Calculated properties

Crystal	Space group	System	Method	Result	lab value
CsLiSO4	No. 173	-	DFT-r2SCAN	average volume per atom 16.4 Å3/atom	CsLiSO4 (Pnma): volume 16.19 Å³/atom (diffraction)
Ti4Nb13	No. 87	-	DFT-r2SCAN	total magnetic moment per atom 0.00 Bohr magnetons per atom	-
Sr2CrRuO6	No. 148	transition: Curie	r2SCAN linear response	paramagnetic Curie temperature θp from linear-response theory -826 K; magnon bandwidth from linear-response theory 154 meV	-
Ba2MgAs2O6	No. 166	-	r2SCAN+rVV10	formation energy per atom -2.43 eV/atom	-